When KTaO3 (Pm-3m) is measured, the refractive index is 2.2425 (at 589 nm). KTaO3 in Pm-3m (on the r2SCAN structure) was studied in r²SCAN with independent particles and HSE06's gap, at long wavelengths, where its refractive index equals 2.11 and its birefringence equals 0.000.
Experimentally, In2Te3 (F-43m) has a volume of 35.18 Å³/atom (diffraction). In2Te3 in Imm2 was studied in optB86b-vdW, where its volume equals 36 Å³/atom.
Measurements on VIr (Cmmm) find a volume of 13.67 Å³/atom (diffraction). Within r²SCAN, orthorhombic VIr is found to have a volume of 14 Å³/atom.
As measured, Ba2TbNbO6 (I4/m) has a volume of 15.19 Å³/atom (diffraction). Within HSEsol, Ba2TbNbO6 in I4/m is found to have a volume of 15 Å³/atom.
Experimentally, Rb2AgVS4 (Fddd) has a volume of 28.16 Å³/atom (diffraction). Rb2AgVS4 in Fddd was studied in r²SCAN+D3, where its volume equals 27 Å³/atom.
In the lab, PbBi2S4 (Pnma) shows a bulk modulus of 43.9 GPa (galenobismutite, single crystal, single-crystal X-ray diffraction). Within B3LYP, PbBi2S4 in Pnma (remark: it relaxed far from the starting structure) is found to have a bulk modulus of 23 GPa.
Within r²SCANh, SmNbO4 in C2/c is found to have an energy of formation of -3.5 eV/atom.
When BaAg2SnS4 (I222) is measured, the volume is 24.78 Å³/atom (diffraction). Within HSE06, BaAg2SnS4 in I222 is found to have a volume of 26 Å³/atom.
In the lab, Be2C (Fm-3m) shows a formation enthalpy of -117.2 kJ/mol, or -0.4049 eV/atom (298 K). Within PBE0, Be2C in Fm-3m is found to have an energy of formation of -0.3 eV/atom.
When PdSn2 (I41/acd) is measured, the formation enthalpy is -150 kJ/mol (at 300 K, by direct drop calorimetry). PdSn2 in I41/acd was studied in vdW-DF2, where its energy of formation equals -0.2 eV/atom.
Experiment gives KOH (P21/c) a = 5.947 Å (77 K, neutron powder diffraction, on the paper's own axes). potassium hydroxide in P21/c was studied in r²SCAN, where its lattice constant a equals 5.609 Å, its lattice constant b equals 3.967 Å, its lattice constant c equals 7.843 Å and its cell angle β equals 110.88 degrees.
In the lab, Fe3Al2Si4 (Cmcm) shows a = 3.669, b = 12.385, c = 10.147 Å (293 K, diffraction, on the paper's own axes). Fe3Al2Si4 in Cmcm was studied in PBE0, where its lattice constant a equals 3.596 Å, its lattice constant b equals 12.165 Å and its lattice constant c equals 9.977 Å.
Experimentally, WCl4 (C2/m) has a formation enthalpy of -443.08 kJ/mol (298 K). Within PBE+U, WCl4 in C2/m is found to have an energy of formation of -1.1 eV/atom.
Experimentally, PbF2 (Fm-3m) has an electronic permittivity of 2.9 (fluorite, approximate value). Within PBE, fluorite-type lead(II) fluoride is found to have an electronic permittivity of 3.29.
Within B3LYP, K2Sn2S5 in C2/c is found to have a lattice constant a of 11.456 Å, a lattice constant b of 8.109 Å, a lattice constant c of 11.741 Å and a cell angle β of 108.18 degrees.
IrSn2 in Fm-3m was studied in r²SCAN0, where its energy of formation equals -0.4 eV/atom.
Experiment gives VNi3 (I4/mmm) a volume of 11.31 Å³/atom (diffraction). D022 VNi3 in I4/mmm was studied in r²SCAN, where its volume equals 11 Å³/atom.
As measured, ZrSi (Pnma) has a volume of 17.41 Å³/atom (diffraction). α-zirconium monosilicide was studied in HSE06, where its volume equals 17 Å³/atom.
As measured, FeO (Fm-3m) has a volume of 10.12 Å³/atom (298 K, diffraction). Within r²SCAN+D3, ferrous oxide in Fm-3m is found to have a volume of 9 Å³/atom.
Experiment gives Ba2ZnSi2O7 (C2/c) a static permittivity of 7 (polycrystal, microwave measurement). Within BLYP, Ba2ZnSi2O7 in C2/c is found to have a static permittivity of 10.
Measurements on NbO2 (I41/a) find a bulk modulus of 235.42 GPa (tetragonal, 296 K, adiabatic, Hill average from single-crystal constants, ultrasonic pulse). alpha-NbO2 in I41/a was studied in PBE+D3, where its bulk modulus equals 222 GPa.
Experimentally, Cs3Nb2AsSe11 (Cc) has a volume of 31.08 Å³/atom (diffraction). Cs3Nb2AsSe11 in Cc was studied in PBEsol, where its volume equals 31 Å³/atom.
When CaAlSiN3 (Cmc21) is measured, the optical gap is 5.3 eV (powder, absorption edge, approximate, diffuse reflection). Within G₀W₀@r²SCAN, CASN in Cc (at the r2SCAN geometry) is found to have a calculated least direct gap of 5.66 eV.
C14 TiCr2 in P63/mmc was studied in OFR2, where its spin moment of Ti equals 0.00 μB and its spin moment of Cr equals 0.00 μB.